{"formula": "Be6 Co8 Na1 Si2 Sr2", "sg": "P4/mmm, #123", "xc": "DFT (r2SCAN)", "shear elastic modulus [GPa]": 33, "Young's modulus [GPa]": 79}
{"formula": "ZnAl2SiAs4", "sg": "Pmn21", "xc": "hybrid DFT (HSE06)", "magnetization M [μB/atom]": 0.0}
{"formula": "Cu3 Ni12 V4 Zn1", "sg": "P21/m, #11", "xc": "DFT (r2SCAN)", "magnetization M [μB/atom]": 0.0}
{"formula": "Li1 Nb8 O10", "sg": "Pmmm, #47", "xc": "DFT (r2SCAN)", "volume [Å³/atom]": 12}
{"formula": "Al1 Ga1 Mg1 O4", "sg": "Imma, #74", "xc": "hybrid DFT (HSE06)", "theoretical band gap [eV]": 5.8}
{"formula": "Cr1 Ga1 O3", "sg": "C2/c, #15", "xc": "r2SCAN+U", "heat of formation [eV atom⁻¹]": -2.3}
{"formula": "Cs2 H6 Lu1 Na1", "sg": "Fm-3m, #225", "xc": "an estimate of Ce³⁺'s light (PBEsol ΔSCF and a learned potential's force constants)", "estimated Stokes shift for trivalent cerium [eV]": 0.24, "predicted full width at half maximum of each of the two Ce³⁺ emission sub-bands at 300 K [meV]": 314}
{"formula": "NbPt3", "sg": "I4/mmm", "case": "(112) surface", "xc": "DFT (r2SCAN)", "r2SCAN-calculated energy of nondissociative adsorption of H2 [eV]": -0.34}
{"formula": "Co3 Ga8 Ni1 Rh4", "sg": "Pm-3m, #221", "xc": "DFT (r2SCAN)", "volume [Å³/atom]": 13}
{"formula": "C15 Li1 Nb10 S6 Ta6 Ti2", "sg": "C2/m, #12", "xc": "DFT (r2SCAN)", "ρ [g/cm³]": 8.02, "signed distance to the hull of all other phases (positive above) [meV/atom]": 21, "cohesive energy of the solid [eV atom⁻¹]": 7.26, "DOS(EF) [per eV per atom]": 0.14}
{"formula": "beryllium aluminate (BeAl2O4)", "sg": "Fd-3m, #227", "xc": "HSEsol", "magnetization M [μB/atom]": 0.0}
{"formula": "N7 Sb1 Si6", "sg": "P31c, #159", "xc": "hybrid DFT (HSE06)", "theoretical lowest direct bandgap [eV]": 3.56, "theoretical band-gap energy (incl. SOC) [eV]": 3.46, "ρ [g/cm³]": 4.01, "signed distance to the hull of all other phases (positive above) [meV/atom]": 325}
{"formula": "Ca1 La1 Li1 O6 Te1", "sg": "Pc, #7", "xc": "DFT (r2SCAN)", "heat of formation [eV atom⁻¹]": -2.5}
{"formula": "Ge1 O5 Sr3", "sg": "R3m, #160", "xc": "r2SCAN+rVV10", "magnetization M [μB/atom]": 0.0}
{"formula": "BYNO (Ba2YNbO6)", "sg": "Fm-3m, #225", "case": "(110) surface plane", "xc": "DFT (r2SCAN)", "surface energy [J m-2]": 1.4}
{"formula": "Mg1 Rb1 Sb1", "sg": "Cmcm, #63", "xc": "DFT (r2SCAN)", "heat of formation [eV atom⁻¹]": -0.7}